{"compound": "Sc₃Pd₂Ga₄", "space_group": "P6̄, no. 174", "method": "r²SCAN", "atomic volume [Å³/atom]": 17.3}
{"compound": "MgCu2GeTe4", "space_group": "Amm2", "method": "SevenNet-l3i5 (machine-learned potential)", "atomic volume [Å³/atom]": 29.7}
{"compound": "Nb₅W₄Co", "space_group": "P4/mmm, no. 123", "system": "(100) plane strained biaxially by +3%", "method": "SevenNet-0 (machine-learned potential)", "remark": "not the ground state", "atomic volume [Å³/atom]": 16.9}
{"compound": "Zr3Ti2Se10", "space_group": "C2/m", "method": "r²SCAN+D3(BJ)", "atomic volume [Å³/atom]": 24.2}
{"compound": "TaRuCoGa", "space_group": "F4̄3m, no. 216", "method": "LDA", "atomic volume [Å³/atom]": 13.3}
{"compound": "Cr2Pd3Pt5", "space_group": "Pm", "system": "no spin", "method": "r²SCAN+rVV10", "atomic volume [Å³/atom]": 14.2}
{"compound": "Y₆Ru₄ZnCd", "space_group": "P4/mmm, no. 123", "system": "at a pressure of 2 GPa", "method": "GGA-PBEsol", "atomic volume [Å³/atom]": 20.0}
{"compound": "TeBr₃", "space_group": "Cm, no. 8", "method": "r²SCAN+D3(BJ)", "atomic volume [Å³/atom]": 34.3}
{"compound": "Ru6AgCu", "space_group": "C2/m", "method": "GGA-PBEsol", "atomic volume [Å³/atom]": 13.5}
{"compound": "Ga7AlTeSe7", "space_group": "P3m1", "method": "r²SCAN+D3(BJ)", "atomic volume [Å³/atom]": 25.3}
{"compound": "Li₂CdSi", "space_group": "F4̄3m, no. 216", "method": "PET-OMAD-S (machine-learned potential)", "atomic volume [Å³/atom]": 15.6}
{"compound": "BaYSe₂F", "space_group": "P4/mmm, no. 123", "method": "GGA-PBEsol", "atomic volume [Å³/atom]": 26.4}
{"compound": "AgNaAl₂Te₄", "space_group": "I4̄, no. 82", "method": "r²SCAN", "atomic volume [Å³/atom]": 32.4}
{"compound": "U2Cu4As5", "space_group": "I4/mmm", "method": "PBEsol+D3(BJ)", "atomic volume [Å³/atom]": 16.1}
{"compound": "SrB2S4", "space_group": "I4/m", "method": "GGA-PBEsol", "atomic volume [Å³/atom]": 18.8, "observed": "SrB2S4 (R-3): volume = 21.93 Å³/atom (diffraction)"}
{"compound": "MgCuO₂", "space_group": "I4mm, no. 107", "method": "HSE06+D3(BJ)", "remark": "doubtful", "atomic volume [Å³/atom]": 12.6}
{"compound": "RbMgCrCl₆", "space_group": "P312, no. 149", "method": "PET-OMat-S (machine-learned potential)", "atomic volume [Å³/atom]": 29.1}
{"compound": "CuCo₄Ni₃", "space_group": "C2/m, no. 12", "method": "GGA-PBEsol", "atomic volume [Å³/atom]": 10.5}
{"compound": "LiAgHgSiTe₄", "space_group": "Pc, no. 7", "method": "GGA-PBEsol", "atomic volume [Å³/atom]": 30.1}
{"compound": "ZnBe₂S₂Se", "space_group": "C222, no. 21", "method": "GGA-PBEsol", "atomic volume [Å³/atom]": 15.3}
{"compound": "Ca₃SO₆", "space_group": "R3̄, no. 148", "method": "LAK", "atomic volume [Å³/atom]": 11.4}
{"compound": "ZnTe", "space_group": "P6₄22, no. 181", "system": "(101̄0) plane strained biaxially by -1%", "method": "r²SCAN", "atomic volume [Å³/atom]": 25.6, "observed": "unstrained ZnTe (F-43m): volume = 28.22 Å³/atom (diffraction)"}
{"compound": "Y₂Ir₆Al", "space_group": "C2/m, no. 12", "method": "MACE-MPA-0 (machine-learned potential)", "atomic volume [Å³/atom]": 17.8}
{"compound": "FeCuSi", "space_group": "P6₃/mmc, no. 194", "method": "rev-vdW-DF2", "remark": "not the ground state", "atomic volume [Å³/atom]": 11.4}
{"compound": "Ti₂ZrPd₄Ge₂Si₂", "space_group": "Immm, no. 71", "method": "GGA-PBEsol", "atomic volume [Å³/atom]": 15.4}
{"compound": "BaLaC", "space_group": "P4/nmm, no. 129", "method": "MACE-MPA-0 (machine-learned potential)", "atomic volume [Å³/atom]": 32.0}
{"compound": "Ag₆InSn", "space_group": "P6̄m2, no. 187", "method": "r²SCAN", "atomic volume [Å³/atom]": 18.6}
{"compound": "HfRh3B", "space_group": "Pm-3m", "method": "PET-MAD-S 1.6 (machine-learned potential)", "atomic volume [Å³/atom]": 13.8}
{"compound": "Sc₂AuAl", "space_group": "P4/mmm, no. 123", "method": "r²SCAN+SOC", "atomic volume [Å³/atom]": 19.5}
{"compound": "Li2SiSeO6", "space_group": "R3", "method": "LDA", "atomic volume [Å³/atom]": 8.9}
{"compound": "C₇H₈O₂Te", "space_group": "P1̄, no. 2", "method": "r²SCAN+rVV10", "atomic volume [Å³/atom]": 10.4}
{"compound": "HfNi4Au", "space_group": "F-43m", "method": "HISS+SOC", "atomic volume [Å³/atom]": 12.7}